Mo2SeTe3 (P3m1) by r²SCAN+rVV10 -> lowest optical phonon at the zone centre (negative if imaginary) 24.00 cm⁻¹
InB2N3 (Fmm2) by vdW-DF-cx (remark: doubtful) -> hole mass (harmonic mean over directions) 1.064 m_e
ReMoW2S8 (P-6m2), under +1.5% shear between [1-100] and [0001] by PBE+D3(BJ) -> density of states within about 0.4 eV of the Fermi level 0.254 states/eV per atom, energy relative to the unstrained cell 0.286 meV/atom, shear stress 0.356 GPa
MgAu4Ge (P-6m2) by SevenNet-l3i5 (machine-learned potential) (remark: without LO-TO splitting) -> highest zone-center phonon 237 cm⁻¹
zincblende ZnS, under +1.5% shear between [001] and [110] by PBEsol -> static dielectric constant 9.0; vs measured: unstrained ZnS (β, F-43m): static permittivity = 8.3
CuCl2 (P-3m1) by PBE+D3 (remark: doubtful: it includes the strain energy of another functional's geometry) -> energy relative to the P4/mmm structure -161.8 meV/atom
Ti3HfO8 (Cmmm), ε_[010] = +1.5%, uniaxial by GLLB-SC -> calculated band gap 4.00 eV
HfWTe4, isolated sheet, both in-plane lattice constants changed by +1.5% by HSEsol -> work function 5.54 eV
AlSc2 (P63/mmc) by SCAN -> density of states within about 0.2 eV of the Fermi level 1.212 states/eV per atom
InCsTe3 (P21/c) by PET-OMat-S+D3(BJ) (machine-learned potential) -> volume 40.6 Å³ per atom
AlPt2Cu (P3m1), at p = 10 GPa by PBEsol -> volume 13.4 Å³ per atom
SiO2 (Pna21), biaxial ε_∥ = -1.5%, (001) plane by PBE+D3(BJ) -> electron effective mass 0.54 electron masses; vs measured: SiO2 (amorphous): electron mass = 0.5 m_e (film, tunnelling effective mass, thermally grown thin oxide, Fowler-Nordheim tunnelling)
Hf2Nb5N7 (C2/m) by PET-OMAD-S (machine-learned potential) -> shear modulus (Hill average) 141.4 GPa, Young's modulus (Hill average) 360.8 GPa
ErNbMo4 (F-43m), -1% uniaxial strain along [110] by PBEsol -> density 10.10 g/cm³, mean distance to the nearest neighbour 2.792 Å, shortest distance from Nb to its first shell of neighbours 3.092 Å, longest distance from Nb to its first shell of neighbours 3.265 Å, mean transverse strain 0.461 %
Al2Ga (I4/mmm), under uniaxial strain of +1.6% in the [100] direction, other dimensions fixed by AM05 -> calculated band gap 0.00 eV
Mo3KS3 (P63/m) by PBE -> calculated band gap 0.00 eV
cubic ZrBaO3 (Pm-3m), biaxial ε_∥ = -0.8%, (110) plane by PBE -> volume 15.0 Å³ per atom; vs measured: unstrained ZrBaO3 (Pm-3m): volume = 14.73 Å³/atom (diffraction)
Bi2Mg2Ca (P-3m1) by LDA (VWN) -> hole mass (harmonic mean over directions) 0.080 m_e; vs measured: hole mass = 0.46 m_e (single crystal, density-of-states mass from room-temperature Seebeck and Hall data)
CuAu-ordered AlGaAs2 (P-4m2) by LDA -> formation energy -0.39 eV per atom
Ti2PbSrO6 (P4/mmm), biaxial ε_∥ = -0.75%, (001) plane by r2SCAN (remark: doubtful) -> hole mass (harmonic mean over directions) 1.395 m_e
CoRh (Pm-3m) by PBEsol (remark: doubtful: it includes the strain energy of another functional's geometry) -> formation energy 0.22 eV per atom
GeSc2Se2Te2, isolated sheet, both in-plane lattice constants changed by -1% by PBEsol (remark: doubtful) -> work function 5.13 eV
TiHfMg2O6 (Fm-3m) by r2SCAN (remark: doubtful) -> hole mass (harmonic mean over directions) 1.468 m_e
PbLa2SnO6 (R3) by SevenNet-l3i5 (machine-learned potential) -> formation energy -2.40 eV per atom